{"compound": "GeSiO₄", "space_group": "C2", "system": "+2.4% (001) biaxial strain", "method": "MACE-MPA-0 (machine-learned potential)", "average volume per atom [Å^3/atom]": 17.3}
{"compound": "OsTeSe", "space_group": "Pmn2₁", "method": "PBEsol", "bulk modulus B [GPa]": 145}
{"compound": "Bi2Te3-type indium sesquitelluride", "space_group": "R-3m", "method": "LDA", "enthalpy of formation [eV/atom]": -0.29, "measured": "In2Te3 (F-43m): formation enthalpy -191.7 kJ/mol"}
{"compound": "GeSi₃O₈", "space_group": "C2/m", "system": "+1% (100) biaxial strain, out-of-plane dimension fixed", "method": "HSE06@PBE", "calculated direct gap E_g,dir [eV]": 5.596}
{"compound": "WS3", "space_group": "Pm-3m", "system": "+4.5% biaxial strain in the (001) plane", "method": "optB88-vdW", "remark": "doubtful", "lowest optical phonon frequency at Γ (imaginary shown as negative) [cm-1]": -151.8}
{"compound": "Mn₂FeO₃", "space_group": "P-3m1", "method": "PBEsol", "calculated E_g [eV]": 0.00}
{"compound": "SiSn", "space_group": "R-3m", "method": "LDA", "calculated E_g [eV]": 0.31}
{"compound": "1T-platinum(IV) selenide", "space_group": "P-3m1", "system": "-1% (0001) biaxial strain", "method": "optB88-vdW", "remark": "doubtful: it relaxed to a cell whose proportions differ from the given one's by over 8%", "average volume per atom [Å^3/atom]": 22.1, "measured": "unstrained PtSe2 (P-3m1): volume 20.18 Å³/atom (diffraction)"}
{"compound": "Si₆GeC₅", "space_group": "P31m", "system": "uniaxial strain ε = -3% along [11-20]", "method": "r2SCAN", "CBM effective mass [m_0]": 0.31}
{"compound": "Si₅C₄Ge", "space_group": "Imm2", "system": "-2.25% (001) biaxial strain", "method": "optB88-vdW", "density of states within about 0.2 eV of the Fermi energy [states/eV per atom]": 0.094}
{"compound": "Ga₂Al₂NSb₃", "space_group": "Pm", "method": "r2SCAN", "density of states within about 0.2 eV of the Fermi energy [states/eV per atom]": 0.182}
{"compound": "nickel(II) chromite", "space_group": "Imma", "method": "revPBE", "net magnetization [Bohr magnetons per atom]": 0.01, "measured": "NiCr2O4 (spinel, Fd-3m): saturation moment per atom 0.0471 μB (4 K)"}
{"compound": "Li₂Nb₄O₁₁", "space_group": "C2/m", "system": "at a pressure of 3 GPa", "method": "PBE+D3(BJ)", "remark": "doubtful", "CBM effective mass [m_0]": 1.26}
{"compound": "MoWN2", "space_group": "P-6m2", "method": "PBEsol", "density of states within about 0.2 eV of the Fermi energy [states/eV per atom]": 0.530, "Fermi-surface average of v_F [10⁵ m/s]": 6.427}
{"compound": "Cd4Zn2S3Se3", "space_group": "P3m1", "system": "+3% shear strain between [11-20] and [0001]", "method": "PBEsol", "directionally averaged hole effective mass (harmonic mean) [m_0]": 0.272, "strain energy per atom [meV atom⁻¹]": 1.132, "shear stress [GPa]": 0.493}
{"compound": "Tl-2201 (TBCCO-2201)", "space_group": "I4/mmm", "system": "+1.5% (100) biaxial strain", "method": "PBEsol", "remark": "doubtful", "density of states within about 0.4 eV of the Fermi energy [states/eV per atom]": 0.117}